HSE06 gives substitutional phosphorus on the arsenic site (PAs) in Cu3K2RbAs2 [No. 166] (sublattice concentration 1/8) a calculated max. energy gap near EF of 2.066 eV and a calculated HOMO-LUMO gap of 2.066 eV.

TASK predicts that a neutral strontium vacancy (VSr) in SrBaNCl [No. 160] (cell size N_atoms = 28) has a calculated max. energy gap near EF of 2.502 eV and a calculated HOMO-LUMO gap of 0.374 eV.

HSE06+D3(BJ) gives 2H-WS2 [P63/mmc] a calculated max. energy gap near EF of 1.314 eV and a calculated HOMO-LUMO gap of 1.314 eV. When WS2 (P63/mmc) is measured, the band gap is 1.4 eV (layered van der Waals crystal, 300 K, ionic liquid-gated ambipolar transistor transfer curves).

HSE06 gives neutral antisite arsenic on the antimony sublattice (AsSb) (site 3 of 3) in Al7As4Sb3 [No. 8] (cell size N_atoms = 28) a calculated max. energy gap near EF of 1.375 eV and a calculated HOMO-LUMO gap of 1.375 eV. As measured, Al7As4Sb3 (alloy, F-43m) has a band gap of 1.64 eV (film, photocurrent spectrum).

DD-r²SCANH predicts that substitutional boron on the silicon site (BSi) in SiSSe [No. 12] (sublattice concentration 1/12) has a calculated max. energy gap near EF of 2.683 eV, a cell spin magnetic moment of 1 μ_B and a maximum atom-resolved spin moment of 0.172 μ_B.

HSE06+D3(BJ) predicts that I substituting for S (site 2 of 2) in 4H-SnS2 [P63mc] (1 in 16) has a calculated max. energy gap near EF of 1.710 eV and a calculated HOMO-LUMO gap of 0.000 eV. Experimentally, undoped SnS2 (4-layer polytype, P63mc) has a band gap of 2.22 eV (optical absorption).

DD-r²SCANH gives MgSO4 [No. 31] a calculated max. energy gap near EF of 10.43 eV and a calculated HOMO-LUMO gap of 10.43 eV.

optB88-vdW+U gives LiNbO3-type TiZnO3 [No. 161] a calculated max. energy gap near EF of 3.432 eV and a calculated HOMO-LUMO gap of 3.432 eV. Measurements on TiZnO3 (R-3) find a band gap of 3.1 eV.

r²SCAN+D3(BJ) predicts that substitutional vanadium on the titanium site in TiGeSe6 [No. 2] (sublattice concentration 1/4) has a calculated max. energy gap near EF of 0.619 eV and a calculated HOMO-LUMO gap of 0.619 eV.

AK13 gives Se substituting for Te (next to 1 Cd and 3 Mg) in Mg3Cd3S4Te2 [P3m1] (1 in 8) a calculated max. energy gap near EF of 1.506 eV and a calculated HOMO-LUMO gap of 1.506 eV.

r²SCAN+rVV10 gives neutral antisite gallium on the aluminum sublattice (GaAl) (site 3 of 4) in Al7GaN8 [No. 42] (cell size N_atoms = 64) a calculated max. energy gap near EF of 3.523 eV and a calculated HOMO-LUMO gap of 3.523 eV.

GW (G0W0@HSE06) gives ZnGeO3 [No. 62] a calculated max. energy gap near EF of 4.768 eV and a calculated HOMO-LUMO gap of 4.768 eV.

HISS predicts that In4PAs3 [No. 6] has a calculated max. energy gap near EF of 1.001 eV and a calculated HOMO-LUMO gap of 1.001 eV.

r2SCAN predicts that As substituting for S (site 2 of 2) in a sheet of Mo3S2Se4 (16.7% As) has a calculated max. energy gap near EF of 1.245 eV and a calculated HOMO-LUMO gap of 0.118 eV.

B3LYP gives Ni5Ba6O15 [No. 155] a calculated max. energy gap near EF of 2.615 eV, a calculated HOMO-LUMO gap of 2.615 eV and a maximum atom-resolved spin moment of 1.651 μ_B.

HSE06 gives substitutional zinc on the aluminum site (ZnAl) (site 4 of 6) in Al3AsSb2 [No. 6] (sublattice concentration 1/12) a calculated max. energy gap near EF of 1.258 eV and a calculated HOMO-LUMO gap of 0.000 eV.

r2SCAN gives MnPbNa2Br6 [No. 146] a calculated max. energy gap near EF of 2.966 eV and a calculated HOMO-LUMO gap of 2.966 eV.

r2SCAN predicts that substitutional palladium on the magnesium site (Pd_Mg) in VMgO3 [No. 63] (sublattice concentration 1/6) has a calculated max. energy gap near EF of 1.075 eV.

HSE06 gives Rh substituting for Be in wurtzite BeO [P63mc] (1 in 18) a calculated max. energy gap near EF of 3.467 eV, a calculated HOMO-LUMO gap of 3.467 eV and a cell spin magnetic moment of 3 μ_B. Measurements on undoped BeO (wurtzite, P63mc) find a band gap of 10.6 eV.

r2SCAN gives substitutional bismuth on the selenium site (BiSe) in Pb5Se2Te3 [No. 71] (sublattice concentration 1/6) a calculated max. energy gap near EF of 0.644 eV and a calculated HOMO-LUMO gap of 0.000 eV.

HSE06 predicts that the neutral bismuth self-interstitial (Bi_i) in W2BiAgO8 [No. 12] (cell size N_atoms = 24) has a calculated max. energy gap near EF of 2.156 eV and a calculated HOMO-LUMO gap of 0.000 eV.

HSE06 gives an atomically thin sheet of Sn4SSe7 a calculated max. energy gap near EF of 1.618 eV and a calculated HOMO-LUMO gap of 1.618 eV.

r²SCAN+D3(BJ) predicts that Rb2Sb2SSe3 [No. 1] has a calculated max. energy gap near EF of 1.780 eV and a calculated HOMO-LUMO gap of 1.780 eV.

HSE06 gives Zn2Cd2S3Te [No. 156] (remark: doubtful) a calculated max. energy gap near EF of 0.439 eV.